DFT results

We ran r²SCAN on the (113) surface of Pd5SnP (space group P4/mmm) and found that its work function is 4.7 eV.
We ran the study of a defect in DD-RSH-CAM (with r2SCAN+rVV10's lattice and size correction) on an interstitial Cd atom (Cd_i) in BiIn2GaS6 (space group P21/m, #11) and found that its donor level below the CBM (DD-RSH-CAM) is 0.64 eV and its depth of the deepest CTL from the closest band edge (DD-RSH-CAM functional) is 0.64 eV.
When thorium oxide sulfide (space group P4/nmm, #129) is calculated with r²SCAN, the hydrogenic donor binding energy is 14.9 meV, the donor Bohr radius is 19.4 angstrom and the static dielectric constant for point-charge screening is 24.6.
When CdC2N4H8S2Br2 (space group Pnma, #62) is calculated with HSE06, the theoretical energy gap is 4.3 eV.
We ran r²SCAN on Hf5O2N5 (space group C2/m, #12) and found that its shear elastic modulus is 144 GPa and its Young modulus is 364 GPa.
When CuGa2AsTe2 (space group Cc, #9) is calculated with the study of doping limits (r2SCAN, against HSE06's band edges), the VBM-referenced Fermi energy at the hole-doping limit is -0.13 eV, the EC − EF at the n-type doping limit is 0.50 eV and the larger of the n-type and p-type doping limits is 0.50 eV.
We ran r²SCAN on ZnSe (space group Fm-3m) and found that its atomic volume is 19 Å^3/atom. When ZnSe (F-43m) is measured, the volume is 22.55 Å³/atom (diffraction).
We ran r2SCANh on Mg16Ge7Si8CN32 (space group Cm) and found that its theoretical band gap including spin-orbit coupling is 3.77 eV, its mass density is 3.80 g/cm3 and its energy relative to the most stable decomposition products is 121 meV atom⁻¹.
When SrCoAl4 (space group Cmcm, #63) is calculated with r²SCAN, the mass density is 3.78 g/cm3, the cohesive energy of the solid is 3.72 eV per atom and the DOS at EF is 0.428 per eV per atom.
When an interstitial Be atom (Be_i) in Sc3PS2 (space group Immm, #71) is calculated with r²SCAN, the binding energy of a single interstitial Be atom is -2.69 eV, the effective volume of one added beryllium atom is 6.2 Å^3 and the net spin moment change of the simulation cell after inserting one beryllium atom is 0.00 Bohr magnetons.
We ran r2SCAN+rVV10 on a CdSbAs(11-20) slab (space group P3m1, #156) and found that its valence band maximum below the vacuum level is 4.3 eV.
We ran r2SCAN+rVV10 on SrSm2S2F4 (space group I4/mmm, #139) and found that its atomic volume is 17 Å^3/atom.
When Zr3Ta2C5 (space group R-3m, #166) is calculated with r²SCAN, the shear elastic modulus is 204 GPa and the Young modulus is 490 GPa.
When CuCdF4 (space group I4/mcm, #140) is calculated with r2SCAN+U, the theoretical min. direct gap is 3.68 eV.
We ran r2SCAN+U on GdCuO2 (space group R-3m, #166) and found that its largest site-resolved magnetic moment is 6.86 Bohr magnetons, its saturation magnetic polarisation Js is 0.00 T and its energy of the lowest non-ferromagnetic order relative to the ferromagnetic state is -4 meV per magnetic atom.
When Nd3FeO6 (space group Cmc21, #36) is calculated with HSE06 (remark: 4f levels left out), the theoretical min. direct gap is 4.74 eV.
We ran HSE06 on ordered Ga0.8Al0.2N (space group I-4m2, #119) and found that its theoretical min. direct gap is 3.41 eV. In the lab, Ga0.8Al0.2N (alloy, P63mc) shows an optical gap of 3.88 eV (film, 298 K, n-type, on sapphire, transmission cut-off near 320 nm, optical transmission).
When RaNb2O6 (space group P21/c, #14) is calculated with r²SCAN, the mass density is 6.52 g/cm3, the energy relative to the most stable decomposition products is -67 meV atom⁻¹ and the cohesive energy of the solid is 6.57 eV per atom.
We ran r²SCAN on the neutral Al vacancy (V_Al) in Zr3Al4C6 (space group R-3m, #166) (Al-rich limit) and found that its defect formation enthalpy ΔHf is 3.0 eV.
We ran r²SCAN on Ba24ZrMo7O48 (space group P1) and found that its theoretical energy gap is 0.9 eV.
We ran r²SCAN on SrWN3 (space group C2/m, #12) and found that its ΔHf is -0.8 eV per atom.
When a Sr3Ni2Al9(001) slab (space group Immm, #71) (without spin polarization) is calculated with r2SCAN+rVV10, the surface energy γ is 1.0 J m⁻².
We ran r2SCAN+rVV10 on In3Te2 (space group R-3m, #166) and found that its mass density is 6.61 g/cm3, its energy relative to the most stable decomposition products is 15 meV atom⁻¹, its cohesive energy of the solid is 2.93 eV per atom and its DOS at EF is 0.33 per eV per atom.
We ran HSE06 on Li2Co3NbO8 (space group R-3m, #166) and found that its theoretical energy gap is 3.6 eV.